First-principles data

According to PET-OMAD-S (machine-learned potential), Ba1 Bi1 Cd1 H1 (space group #129) has a V/N of 24.8 Å^3/atom.
At the PET-OMat-S (machine-learned potential) level, tin disulfide (space group #227) shows a V/N of 24.2 Å^3/atom.
According to r²SCAN, Co1 Ir4 Ni1 Si4 (space group #164) (1 + 1 superlattice) has a V/N of 13.3 Å^3/atom.
At the r²SCAN level, Nb2 Ni1 Ru1 (space group #123) (1 + 1 superlattice) shows a ΔH_f of -0.18 eV atom⁻¹.
According to OFR2, ordered Mo0.5W0.5BO4 (space group #81) (1 + 1 superlattice) (remark: doubtful: the cell isn't fully relaxed) has a net magnetic moment μ of 0.17 μB/atom.
At the PBEsol level, Ag1 Au1 In4 (space group #187) (3 + 3 superlattice) shows a V/N of 22.1 Å^3/atom.
At the LDA level, Co3 Pt1 Si4 Zr2 (space group #115) shows a N(E) within ~0.4 eV of E_F of 0.518 states/eV per atom.
At the v2-sregTM level, ordered Hf0.5Ti0.5Fe4Zn (space group #115) (1 + 1 superlattice) (remark: doubtful) shows a calculated E_gap of 0.00 eV.
At the LDA level, Ag2 Al1 O4 Sc1 (space group #10) (3 + 3 superlattice) shows a hole effective mass m_h* harmonically averaged over directions of 1.468 m0.
At the HSE06 level, UPS (space group P4/nmm) (remark: doubtful: it includes the strain energy of another functional's geometry) shows a ΔH_f of -1.54 eV atom⁻¹.
According to LDA, ordered ZrSnS2Se1.5Te0.5 (space group #156) (2 + 2 superlattice) has a N(E) within ~0.4 eV of E_F of 0.200 states/eV per atom.
According to PET-OMAD-S (machine-learned potential), ordered Hf2OsAl1.5In1.5 (space group #164) (2 + 2 superlattice) has a ΔH_f of -0.26 eV atom⁻¹.
According to r2SCAN+rVV10, ordered SnS0.25Se0.75 (space group #6) has an electron effective mass m* of 0.24 m0.
At the MACE-MPA-0 (machine-learned potential) level, Cr1 V4 (space group #166) shows a V/N of 12.9 Å^3/atom.
At the PBEsol level, TiGaRuIr (space group F-43m) (1 + 1 superlattice) shows a transverse sound velocity v_t of the polycrystalline aggregate of 3.205 km s⁻¹ and a θ_D from the mean sound velocity of 443.3 K.
According to r²SCAN, Ba4Sb2Sn2AsP (space group Pm) (1 + 1 superlattice) has a V/N of 38.7 Å^3/atom.
At the TM level, PtMg3 (space group Pm-3m) shows a reflectance at 589 nm of 83.44 %, a n(589 nm) of 0.809, a n(193 nm) of 0.787 and an imaginary part of the refractive index at 193 nm of 1.464.
According to GFN1-xTB (tight binding), B8 aluminum phosphide has an elastic stiffness c44 of 16.74 GPa, a ν_VRH of 0.378, a longitudinal sound speed in the polycrystalline material of 6.487 km s⁻¹, a transverse sound velocity v_t of the polycrystalline aggregate of 2.877 km s⁻¹ and a θ_D from the mean sound velocity of 371.9 K. Experimentally, AlP (F-43m) has a Debye temperature of 687 K (300 K).
At the SevenNet-0 (machine-learned potential) level, ordered Hf2Zr1.5Ti1.5Rh (space group #166) (2 + 2 superlattice) shows a ΔH_f of -0.21 eV atom⁻¹.
At the PBEsol level, Co3 Ge2 Pt1 Si2 Zr2 (space group #6) (2 + 2 superlattice) shows a ΔH_f of -0.75 eV atom⁻¹.
According to r²SCAN, C49-titanium disilicide has a lattice parameter a of 3.529 Å, a b of 13.53 Å, a c-axis length of 3.565 Å, a theoretical density of 4.059 g cm⁻³, an average distance from each atom to its closest neighbor of 2.489 Å and an avg. distance from Ti to its 10 NNs of 2.659 Å. Experiment gives TiSi2 (Cmcm) a density of 3.9 g/cm³ (C49). Experiment gives TiSi2 (Cmcm) a = 3.55, b = 13.49, c = 3.55 Å (film, X-ray diffraction, on the paper's own axes).
At the evGW0@r2SCAN level, tin monosulfide (space group #11) shows a calculated E_gap of 0.67 eV. Experiment gives SnS (Pnma) a band gap of 1.1 eV.
According to PBEsol, Cu1 Ni3 (space group #44) has a net magnetic moment μ of 0.36 μB/atom.
According to r²SCAN, ordered Ba0.5Sr0.5AuAs (space group #164) (1 + 1 superlattice) has a ΔH_f of -1.09 eV atom⁻¹.